First-principles data

Crystal; Symmetry; System; Functional; Remark; Calculated band gap [eV]; lab value
YSi₂TaO₈; I4̄m2; uniaxial [100] strain of +2%, laterally clamped; PBE; -; 3.25; -
aluminium oxide; R3m; +0.75% (0001) biaxial strain; HSE06@PBE; -; 5.91; unstrained Al2O3 (phase not stated): band gap = 9.0 eV (bulk)
SnGeBi2Te5; R3m; -1.2% biaxial strain in the (0001) plane; vdW-DF-cx; -; 0.00; -
MoWN₂; P4/mmm; -; WC; -; 0.00; -
1T-hafnium diselenide; -; -; GW (G0W0@LDA); -; 0.77; band gap = 1.13 eV (1T octahedral layered)
Na₂TaNbO₆; R3̄; -; PBEsol; -; 2.20; -
lanthanum hexaboride; Pm3̄m; same cell size and shape as EuB₆; PBEsol; -; 0.00; -
SiGe; P2₁/m; -; GW (G0W0@PBE); -; 0.94; Si0.5Ge0.5 (alloy, amorphous): optical gap = 1.45 eV (film, hydrogenated a-Si,Ge:H, about 50 at.% Ge, glow discharge, Tauc plot)
sodium bismuthate(V); R3c; R3c starting geometry; LDA; -; 0.57; NaBiO3 (R-3): band gap = 2.53 eV
LiF₂H; R3̄m; -; revPBE+D3(BJ); -; 8.33; -
MnFe; P4/nmm; +1.5% (001) biaxial strain; r²SCAN; -; 0.00; -
TiNbCN; R3m; +2.25% shear strain between [1-100] and [0001]; LDA; -; 0.00; -
InSbSe₂Te; R3m; -2% (0001) biaxial strain; PBE+D3(BJ); doubtful: the gap is so narrow that the bands may be crossed or inverted; 0.07; -
paraelectric LiNbO3; R-3c; at 12 GPa; GLLB-SC; -; 5.16; LiNbO3 (R3c) at ambient pressure: optical gap = 3.8 eV (optical absorption)
Sr₃HfTi₂O₉; P4/mmm; P = 7.5 GPa; vdW-DF; -; 1.97; -
BaSrZr₂O₆; Amm2; +3% (100) biaxial strain; optB88-vdW; -; 3.35; -
Pb2ZrSnO6; Fm-3m; -; PBE; -; 2.47; -
Zn₅S₄Te; I4̄m2; -; HSE06; -; 1.94; -
barium titanium oxide; Amm2; -; HSEsol; -; 3.51; BaTiO3 (P4mm): band gap = 3.4 eV
GeC₃; Pmm2; -; PBE0@PBE; -; 1.91; -
TlAlSe₂; I4/mcm; +1.5% (100) biaxial strain; LDA; -; 0.23; -
HgInGaSe₄; Aem2; -; HSE06@PBE; -; 1.07; -
Sr₂SnTiO₆; Fm3̄m; P = 15 GPa; HSE06; -; 5.25; -
Tl₃SbCl₆; Fm3̄m; -; HSE06@PBE; -; 1.96; -
SnZnSSe; P-6m2; at 4 GPa; rev-vdW-DF2; -; 0.15; -
Ni4MgGe; P-6m2; -; LDA; -; 0.00; -
In₃Ga₂AlP₆; P3m1; -; TPSS; -; 0.88; -
AuPAsBr; R3m; -; PBE+D3; -; 0.00; -
PbGe₇; Pmm2; under +4.5% shear between [100] and [010]; LAK; -; 0.00; -
YGaN₂; P4̄m2; under uniaxial strain of -0.75% in the [001] direction; HSE06@PBE; -; 1.48; -
In4GaN5; R3m; -; LDA; -; 0.00; Ga0.2In0.8N (alloy, P63mc): band gap = 0.98 eV (film, 10 K, photoluminescence)
Ge₂Si; P3m1; -; LDA; -; 0.29; -